Computed values

Q: What does PBEsol give for D022 vanadium trialuminide (biaxial ε∥ = +3%, (001) plane)?
A: The mean atomic volume is 15 Å³ per atom.

When Ir (Fm-3m) at ambient pressure is measured, the volume is 14.15 Å³/atom (diffraction).
Task: estimate the PET-OMAD-S (machine-learned potential) result for fcc iridium (under 2.5 GPa).
Answer: mean atomic volume 14 Å³ per atom

As measured, CaS (Fm-3m) has a volume of 23.03 Å³/atom (diffraction).
Q: What does PBE+D3(BJ) give for rock-salt calcium sulfide?
A: The mean atomic volume is 22 Å³ per atom.

In the lab, MoP (P-6m2) shows a volume of 14.35 Å³/atom (diffraction).
Q: What does PBE give for molybdenum phosphide (MoP) in I41md?
A: The mean atomic volume is 15 Å³ per atom.

Q: What does PW91 give for CsCl-type ruthenium monosilicide?
A: The mean atomic volume is 13 Å³ per atom.

Experiment gives BaTiO3 (R3m) a volume of 12.85 Å³/atom (diffraction).
Task: estimate the PBEsol result for rhombohedral BTO.
Answer: mean atomic volume 13 Å³ per atom

Task: estimate the PBEsol result for HfRuPdSi2 in I-4m2.
Answer: mean atomic volume 15 Å³ per atom

As measured, GeTe (Fm-3m) has a volume of 27.16 Å³/atom (diffraction).
Task: estimate the RPBE result for alpha-germanium telluride.
Answer: mean atomic volume 29 Å³ per atom

Q: What does LDA give for BePd2 in I4/mmm?
A: The mean atomic volume is 12 Å³ per atom.

Measurements on unstrained TaCo3 (Pm-3m) find a volume of 12.36 Å³/atom (diffraction).
Q: What does PBEsol give for L12 TaCo3 in Pm-3m (-1% uniaxial strain along [001])?
A: The mean atomic volume is 12 Å³ per atom.

In the lab, Li (Im-3m) shows a volume of 21.61 Å³/atom (293 K, diffraction).
Task: estimate the PET-OMat-S (machine-learned potential) result for Li in Im-3m.
Answer: mean atomic volume 20 Å³ per atom

Measurements on NbNi3 (I4/mmm) find a volume of 12.14 Å³/atom (diffraction).
Task: estimate the PET-OMAD-S (machine-learned potential) result for γ''-NbNi3 in I4/mmm.
Answer: mean atomic volume 12 Å³ per atom

Experiment gives BN (F-43m) a volume of 5.91 Å³/atom (diffraction).
Q: What does SevenNet-0 (machine-learned potential) give for w-boron nitride in P63mc?
A: The mean atomic volume is 6 Å³ per atom.

In experiments on unstrained SiC (F-43m), the volume is 10.35 Å³/atom (diffraction).
Q: What does MACE-MPA-0 (machine-learned potential) give for β-silicon carbide (-2.4% [110] uniaxial strain)?
A: The mean atomic volume is 10 Å³ per atom.

In the lab, Cu3S4Sb (I-42m) shows a volume of 19.55 Å³/atom (diffraction).
Q: What does PET-MAD-S 1.6 (machine-learned potential) give for famatinite Cu3S4Sb in I-42m?
A: The mean atomic volume is 19 Å³ per atom.

Measurements on unstrained NaF (Fm-3m) find a volume of 12.49 Å³/atom (341 K, diffraction).
Task: estimate the PET-OMat-S+D3(BJ) (machine-learned potential) result for B1 sodium fluoride (-2% [110] uniaxial strain).
Answer: mean atomic volume 12 Å³ per atom